Calculations on Ca3OBr6 (space group P-3) with G₀W₀@r2SCAN yield a computed G₀W₀ quasiparticle band gap of 6.13 eV. With r2SCAN meta-GGA, we obtain for a (111) slab of W2NiRu (space group P4/mmm) (without spin polarization) a surface energy σ of 2.9 J m-2. Calculations on a (0001) slab of Pd2Sn3 (space group P6_3/mmc) with r2SCAN meta-GGA yield a WF of 4.1 eV. With the study of doping limits (r2SCAN+rVV10, against HSE06's band edges), we obtain for Li2ZnSiTeSe3 (space group Pmn2_1) a p-type doping limit above the VBM of 0.47 eV, an n-type dopability limit below the conduction-band minimum (CBM) of 1.23 eV and a lower of the n-type and p-type doping limits of 0.47 eV. When ScCo2 (Fd-3m) is measured, the formation enthalpy is -97.49 kJ/mol (powder, direct synthesis calorimetry). With r2SCAN meta-GGA, we obtain for C15 ScCo2 a formation energy from the elements of -0.3 eV per atom. With harmonic phonons (r2SCAN+U, with PBEsol+U's Born charges), we obtain for Ba2CuTeO6 (space group I4/mmm) a lowest optical phonon frequency at Γ from r2SCAN+U (negative if imaginary) of 54 cm^-1, a highest zone-centre mode frequency from r²SCAN+U, neglecting LO–TO splitting of 710 cm^-1, a lowest vibrational frequency among modes that double the unit cell (r2SCAN with Hubbard U, negative for an unstable mode) of 77 cm^-1, a largest imaginary phonon frequency (r2SCAN+U, reported as negative, 0 if none) of 0 cm^-1, an upper limit of the r²SCAN+U phonon spectrum of 715 cm^-1 and an average vibrational frequency from r2SCAN with a Hubbard U correction of 297 cm^-1. With r2SCAN meta-GGA, we obtain for MgCr9Te10 (space group P-3m1) an elastic shear modulus of 20 GPa and a Young's modulus of 54 GPa. Calculations on Fe2Co4Pt9Al (space group P4/mmm) with r2SCAN meta-GGA (remark: the magnetic order is undecided) yield a largest local moment of 3.43 μ_B and an unsigned degree of spin polarisation at E_F of 45 %. With r2SCAN+rVV10, we obtain for Be2AlSbTe2 (space group Pmmm) an elastic shear modulus of 17 GPa and a Young's modulus of 45 GPa. Calculations on TaMnSi (space group Pnma) with r2SCAN meta-GGA yield an incompressibility of 210 GPa. Calculations on a (101) slab of AuAs (space group P4_2/mmc) (slab: large) with the study of adsorption in BEEF-vdW (on RPBE's structures) yield a Bayesian error estimate for the COOH adsorption energy (BEEF-vdW) of 0.18 eV, a Bayesian error estimate for the HCOO adsorption energy (BEEF-vdW) of 0.20 eV and a Bayesian error estimate σ for the difference in COOH and HCOO adsorption energies (BEEF-vdW) of 0.10 eV. Calculations on the (010) surface of Al5Si18C20PN4 (space group P1) with r2SCAN meta-GGA yield a surface energy σ of 2.9 J m-2. With r2SCAN meta-GGA, we obtain for CsKSi2 (space group P23) a net spin moment of 0.0 μ_B/atom. With r2SCAN+rVV10, we obtain for La4Ga6IF (space group R3m) an average volume per atom of 25 Å³/atom. Calculations on a (210) slab of BaSn2Bi (space group P4/mmm) with r2SCAN+rVV10 yield a surface energy σ of 0.4 J m-2. With r2SCAN meta-GGA, we obtain for Li5Ba6Cu5CdGe4Si2S24 (space group P1) an average volume per atom of 23 Å³/atom. With r2SCAN+rVV10, we obtain for NaCaAsO4 (space group Cmcm) a CBM effective mass of 0.47 m_e. With HSE06 hybrid DFT, we obtain for Tl4TiS4 (space group P2_1/m) a computed bandgap of 2.1 eV. Calculations on Zr3Os3BP2 (space group P-62m) with DFT (PBEsol) yield a computed bandgap of 0.0 eV. Calculations on the H_{i} defect in AgBeAlTe3 (space group Cm) with r2SCAN+rVV10, against HSE06's band edges yield a donor CTL below the CB minimum of 1.66 eV, an acceptor charge transition level referenced to the VBM of 0.26 eV, a deepest defect transition level, from the nearer of the VBM and CBM of 0.26 eV and a formation energy of interstitial H⁺ with the Fermi level at the valence band maximum of 1.38 eV. Calculations on In4W6N9 (space group P-62m) with r2SCAN+rVV10 yield an incompressibility of 127 GPa. Calculations on Co on Ca's site in CaZnGeO4 (space group Pnma) with the study of a defect (r2SCAN, against HSE06's band edges) yield a defect formation energy at mid-gap under the most favorable growth conditions of 0.78 eV. Experiment gives V2O4 (P21/c) a formation enthalpy of -344 kcal/mol (298 K). Calculations on paramontroseite VO2 (space group Pnma) with r2SCAN+U yield a formation energy from the elements of -2.4 eV per atom. Calculations on Li15CuAl16O32 (space group P3m1) with HSE06 hybrid DFT yield an average volume per atom of 8 Å³/atom. Calculations on a (010) slab of HfGe (space group Cmcm) with the study of adsorption in HSE06 (starting from r2SCAN's structures) yield a H adsorption energy (HSE06) of 0.33 eV, a N adsorption energy (HSE06) of -0.04 eV and an E_ads(H) − E_ads(N) (HSE06) of 0.37 eV. With r2SCAN+rVV10, we obtain for SrGa2Te4 (space group I422) a calculated density of 5.37 g/cc, an E_compound − E_competing phases of 11 meV per atom and an energy of cohesion of 3.44 eV per atom. Calculations on a (130) slab of Zr3SiC (space group Cmcm) with r2SCAN meta-GGA yield a surface energy σ of 1.8 J m-2. Calculations on the (010) surface of Li2CdSiSe4 (space group Pmn21) (against: water) with r2SCAN+rVV10 yield a semi-local DFT ionization potential (IP) of 5.91 eV and an electron affinity (semilocal DFT) of 3.44 eV. Measurements on Co2N (Pnnm) find a volume of 9.52 Å³/atom (diffraction). With r2SCAN meta-GGA, we obtain for dicobalt nitride (space group Pbcn) an average volume per atom of 9 Å³/atom. With r2SCAN+rVV10, we obtain for Bi2V2WMoO14 (space group P-1) a formation energy from the elements of -2.1 eV per atom. Calculations on ZnSc2Se4 (space group Pnma) with r2SCAN meta-GGA yield a formation energy from the elements of -1.6 eV per atom. Measurements on Sr2MgMoO6 (P-1) find a volume of 12.29 Å³/atom (diffraction). Calculations on tetragonal strontium magnesium molybdate with r2SCAN+U yield an average volume per atom of 12 Å³/atom.